DFT results

Formula & Symmetry & Case & experiment & Method & Remark & Result \\
\hline
trigonal C1 Hf2 N4 & P$\bar{3}$m1 & [0001] axis strained by +2%, remaining dimensions unchanged & - & DFT (r2SCAN) & - & strain energy 4.938 meV per atom; uniaxial stress σ (positive in tension) 6.822 GPa \\
MgSnBr6 & R-3 & - & - & r2SCAN+D3(BJ) & - & softest optical mode frequency at q = 0 (negative if unstable) 56.37 1/cm; one-third of the trace of the high-frequency dielectric tensor 4.518; direction-averaged n(0) 2.126 \\
tetragonal Be1 Te5 Zn4 & I$\bar{4}$m2 & - & - & DFT (PBEsol) & - & total (electronic + ionic) dielectric constant 10.9 \\
tetragonal Ge7 Sn1 & I$\bar{4}$2m & - & - & PET-OMat-S (machine-learned potential) & - & formation energy from the elements 0.23 eV per atom \\
tetragonal Be1 Cd3 O4 & I$\bar{4}$2m & - & - & MACE-MPA-0 (machine-learned potential) & - & formation energy from the elements -1.50 eV per atom \\
tetragonal caesium tellurate & I4/mmm & - & - & DFT-LDA & - & one-third of the trace of the high-frequency dielectric tensor 4.081; direction-averaged n(0) 2.020; optical anisotropy Δn (n$_{e}$ − n$_{o}$) -0.214 \\
V2WC2 & R3m & - & - & DFT (r2SCAN) & - & formation energy from the elements -0.44 eV per atom \\
trigonal Ga3 In1 Se1 Te3 & P3m1 & - & - & PET-OMat-S+D3(BJ) (machine-learned potential) & - & formation energy from the elements -0.35 eV per atom \\
tetragonal Ge1 Li2 Te4 Zn1 & I$\bar{4}$2m & - & - & DD-PBE0 & - & calculated minimum vertical band gap 1.298 eV \\
Y2PdCd & P4/mmm & - & - & DFT (PBEsol) & - & bulk elastic modulus 77 GPa \\
monoclinic Ca4 Sc1 Se6 Y1 & C2/m & - & - & MACE-MPA-0 (machine-learned potential) & - & cell volume per atom 24.8 Å^3/atom \\
monoclinic Cu5 Nb6 Rh1 & C2/m & - & - & hybrid DFT (HSE06) & - & cell volume per atom 14.9 Å^3/atom \\
CuAu-I-type MnPd & - & under uniaxial strain of -0.75% in the [110] direction & - & DFT (PBEsol) & - & magnetization M 0.00 μ_B/atom \\
trigonal Be3 Mn3 Se4 Te2 & P3m1 & - & - & DFT (PBEsol) & not the ground state & density of electronic states g(E) within roughly 0.4 eV on either side of the Fermi level 0.497 states/eV per atom; spin polarization near the Fermi level -41.72 %; maximum site-projected spin moment 4.036 μ_B \\
tetragonal Cl1 S1 Tb1 & P4/nmm & - & - & SevenNet-0 (machine-learned potential) & - & softest optical mode frequency at q = 0 (negative if unstable) 54.12 1/cm \\
cubic N1 Sr3 Zn1 & Pm$\bar{3}$m & - & - & SevenNet-0 (machine-learned potential) & - & cell volume per atom 29.9 Å^3/atom \\
A15 Cr$_{3}$Pt & Pm$\bar{3}$n & under 4.5 GPa pressure & - & DFT (r2SCAN) & - & softest optical mode frequency at q = 0 (negative if unstable) 84.24 1/cm \\
chalcopyrite ZnSiP2 & I-42d & +1% biaxial strain in the (100) plane & unstrained ZnSiP2 (I-42d): density = 3.39 g/cm³ (X-ray); unstrained ZnSiP2 (chalcopyrite, I-42d): a = 5.4, c = 10.441 Å (298 K) & DFT (r2SCAN) & - & cell length c 10.56 Å; mass per unit volume 3.382 g/cm3; mean nearest-neighbour (NN) spacing 2.288 Å; shortest Si nearest-neighbour distance 2.260 Å; first-shell Si bond distance (max.) 2.262 Å; out-of-plane strain ε$_{⊥}$ for the (100) orientation -0.868 % \\
FeTaF6 & Fm-3m & -1% uniaxial strain along [001] & - & r2SCAN+rVV10 & - & density of electronic states g(E) within roughly 0.2 eV on either side of the Fermi level 0.394 states/eV per atom; spin polarization near the Fermi level -100 %; maximum site-projected spin moment 3.416 μ_B; strain energy -17.42 meV per atom; uniaxial stress σ (positive in tension) -0.960 GPa \\
rhombohedral Cd1 La1 & R$\bar{3}$m & - & Cd1 La1 (Pm-3m): volume = 29.66 Å³/atom (diffraction) & DFT (PBEsol) & - & cell volume per atom 28.8 Å^3/atom \\
NaIn2GaI4 & P2/m & +1.5% uniaxial strain along [001] & - & DFT (r2SCAN) & - & first-shell In bond distance (max.) 3.514 Å; strain averaged over the two transverse directions -0.580 % \\
Co2Sn3Pb & Fmm2 & at 4 GPa & - & DFT (r2SCAN) & - & softest optical mode frequency at q = 0 (negative if unstable) 95.94 1/cm \\
tetragonal Al3 Ir1 La1 & I4mm & at the lattice parameters of LaIrGa$_{3}$ & - & SevenNet-0 (machine-learned potential) & without LO-TO splitting & ω$_{max}$(Γ) 320 1/cm \\
tetragonal Ti5 W1 Zn2 & I4/mmm & - & - & DFT (r2SCAN) & - & calculated band gap 0.00 eV \\
tetragonal Ir1 Mo2 Zn1 & P4/mmm & - & - & SevenNet-0 (machine-learned potential) & - & cell volume per atom 14.9 Å^3/atom \\
orthorhombic Cu1 Ga3 Sr2 & Pmm2 & - & - & DFT (PBEsol) & - & cell volume per atom 23.8 Å^3/atom \\
FrK2I2Br & Cm & - & - & PET-MAD-S 1.6 (machine-learned potential) & - & Voigt–Reuss–Hill shear modulus 5.49 GPa; Young's modulus (Voigt–Reuss–Hill average) 14.00 GPa; Poisson's ratio (Voigt–Reuss–Hill average) 0.276; polycrystalline longitudinal sound velocity 2.180 km s⁻¹; v$_{t}$ (polycrystal) 1.212 km s⁻¹; Debye temperature Θ$_{D}$ from the average sound velocity 111.3 K \\
zinc metasilicate ilmenite & - & - & ZnSiO3 (phase not stated): formation enthalpy = -1262 kJ/mol, or -2.616 eV/atom & r2SCAN+rVV10 & - & formation energy from the elements -2.44 eV per atom \\
Cd4STe3 & Amm2 & - & - & PET-OMat-S (machine-learned potential) & without LO-TO splitting & ω$_{max}$(Γ) 226 1/cm \\
PtAg5 & P-62m & - & - & DFT (PBEsol) & - & softest optical mode frequency at q = 0 (negative if unstable) 71.59 1/cm; phonon-limited in-plane resistivity ρ$_{ab}$ at 300 K 2.582 μΩ cm; phonon resistivity ρ$_{ph}$ parallel to c at T = 300 K 2.967 μΩ cm; EPC constant λ 0.116; electron MFP at 300 K 40.35 nm \\
rhombohedral As2 Cs3 Na3 & R$\bar{3}$m & - & - & r2SCAN+SOC & - & electron effective mass 0.18 m0 \\
monoclinic Ag1 Lu1 Pd2 & C2/m & - & - & hybrid DFT (HSE06) & - & density of electronic states g(E) within roughly 0.4 eV on either side of the Fermi level 0.321 states/eV per atom \\